First-principles data

We ran r²SCAN on zinc-blende AlP (space group F-43m) and found that its volume per atom is 20.6 Å³/atom.

We ran SevenNet-l3i5 (machine-learned potential) on hexagonal Zr6PtSe2 (space group P-62m) and found that its volume per atom is 20.4 Å³/atom.

We ran OFR2 on Zr4NiCu (space group I422) and found that its formation energy is -0.22 eV atom⁻¹.

When monoclinic C4H6N6O3 (space group C2/c) (+1.2% biaxial strain parallel to (001)) is calculated with r2SCAN+D3(BJ) (remark: doubtful), the hole conductivity effective mass (directional harmonic mean) is 6.075 m_e.

When tetragonal Mg2HgZn2S5 (space group I-4m2) is calculated with PBEsol, the hole conductivity effective mass (directional harmonic mean) is 0.529 m_e.

In experiments on Ta (P-421m), the volume is 18.41 Å³/atom (diffraction). When Ta (space group Pm-3n) is calculated with r²SCAN, the volume per atom is 18.6 Å³/atom.

We ran PBEsol on rhombohedral Na5H4F (space group R-3m) (+0.5% biaxial strain parallel to (0001)) and found that its electron effective mass m* is 0.50 m_e.

We ran LDA on monoclinic PtSn3S6Se2 (space group C2) (remark: doubtful) and found that its electron effective mass m* is 0.40 m_e.

When monoclinic LaAlTeSe (space group Pm) (uniaxial strain ∥ [010]: -2.25%, transverse dimensions constant) is calculated with HSE06, the theoretical min. direct gap is 1.194 eV, the elastic strain energy is 4.423 meV atom⁻¹ and the uniaxial stress σ (positive in tension) is -2.355 GPa.

We ran PET-OMat-S (machine-learned potential) on cubic FeIn4 (space group Im-3m) and found that its formation energy is 0.06 eV atom⁻¹.

When orthorhombic Pd2CuAuZn (space group Cmcm) (lattice fixed to that of Pd2AgAuZn) is calculated with HSE06, the mean density of states in a window of roughly ±0.2 eV centred on E_F is 0.234 states/eV per atom.

When CsTl2TaSe4 (space group I-42m) is calculated with PET-OMat-S (machine-learned potential), the incompressibility is 16 GPa.

When monoclinic BeCd3Zn6S10 (space group Pm) is calculated with HSE06, the theoretical VBM–CBM gap is 2.73 eV.

As measured, unstrained GaAs (F-43m) has a volume of 22.59 Å³/atom (diffraction). We ran MACE-MPA-0 (machine-learned potential) on SC16 GaAs (uniaxial [110] strain of -1%) and found that its volume per atom is 22.0 Å³/atom.

When orthorhombic Mg3TeSe2 (space group Immm) is calculated with r²SCAN, the hole conductivity effective mass (directional harmonic mean) is 0.489 m_e.

When FePt4Ni4 (space group I4/mmm) (-2.4% uniaxial strain along [100], other dimensions held) is calculated with PBEsol, the mean density of states in a window of roughly ±0.2 eV centred on E_F is 0.958 states/eV per atom, the spin polarization around the Fermi energy is -21.12 %, the maximum site-projected spin moment is 2.914 μB, the elastic strain energy is 10.31 meV atom⁻¹ and the uniaxial stress σ (positive in tension) is -10.97 GPa.